Simulation summary

Within HSE06, K$_{2}$O$_{2}$Pt [#71] is found to have a calculated minimum direct band gap of 3.18 eV.
Within r2SCAN, GaNi$_{6}$Si [#225] is found to have a largest atom-resolved magnetic moment of 0.26 Bohr magnetons, a J$_{s}$ of 0.17 T, a magnitude of the spin polarization at the Fermi level of 70 % and an energetic preference for ferromagnetism over the lowest-lying alternative ordering of 10 meV per magnetic atom.
Within r2SCAN+rVV10, CaO$_{6}$SnTi$_{2}$ [#26] is found to have an E$_{f}$ of -3.00 eV atom⁻¹.
Experiment gives Y5Co5Ga (Cmcm) a volume of 19.80 Å³/atom (diffraction). Y5Co5Ga [Cmcm] was studied in r2SCAN+rVV10, where its V/N equals 19.6 A^3/atom.
Within r2SCAN+rVV10, CdKLiTe$_{2}$ [#119] is found to have a ρ of 4.48 g cm⁻³, an energy relative to the most stable decomposition products of -23 meV/atom and an E$_{coh}$ of 2.77 eV atom⁻¹.
Within r2SCAN, TiMoN2 [Pmmn] is found to have a phonon mean free path at 50% cumulative lattice thermal conductivity at 300 K (BTE, r2SCAN) of 104.7 nm and a four-phonon contribution to the total scattering rate of heat-carrying phonons at 300 K (BTE, r2SCAN) of 1.9 %.
shandite-type Ni$_{3}$S$_{2}$Tl$_{2}$ was studied in G₀W₀@r2SCAN, where its G0W0 electron lifetime at 2 eV equals 5.4 fs, its mean free path for inelastic scattering of 2 eV electrons at the G0W0 level equals 3.7 nm, its mean free path for inelastic scattering of 5 eV electrons at the G0W0 level equals 1.1 nm, its τ$_{h}$ at 2 eV (G₀W₀) equals 1.9 fs and its G0W0 hole inelastic mean free path at 2 eV equals 0.213 nm.
In experiments on LaMgNaO6W (C2/m), the volume is 12.05 Å³/atom (diffraction). Within HSE06, LaMgNaO$_{6}$W [#12] is found to have a V/N of 12.0 A^3/atom.
The (114) surface of Mg4TeSe2S [P-4m2] was studied in r2SCAN+rVV10, where its specific surface energy equals 0.58 J/m^2.
half-Heusler BiCuMg [#216] was studied in r2SCAN, where its bulk modulus B equals 64 GPa.
Measurements on HgS (F-43m) find an optical gap of 0.54 eV (film, absorption edge from transmission and reflection). Within B3LYP, β-HgS [F-43m] is found to have a calculated energy gap of 0.42 eV.
BN$_{3}$Ti$_{4}$ [#63] was studied in r2SCAN, where its shear modulus G equals 186 GPa and its Young modulus equals 453 GPa.
Ba4Zr3O10 [I4/mmm] was studied in r2SCAN with the gap of HSE06, with independent particles, where its maximum refractive index over all polarization directions at a wavelength of 633 nm equals 2.06.
Within r2SCAN, BeGePSb [#9] (temperature: 300, grain: 2) is found to have a c-axis κ$_{lat}$ at 300 K from first-principles Boltzmann transport (r²SCAN) of 33.73 W/m·K.
6H-MnO$_{3}$Sr was studied in r2SCAN with the gap of HSE06, with independent particles, where its film k at 248 nm equals 1.65 and its film n at 248 nm equals 2.29.
Within r2SCAN+rVV10, Bi$_{3}$La$_{4}$Se [#13] is found to have a ρ of 7.63 g cm⁻³, an energy relative to the most stable decomposition products of 14 meV/atom, an E$_{coh}$ of 4.92 eV atom⁻¹ and a D(E$_{F}$) of 0.33 per eV per atom.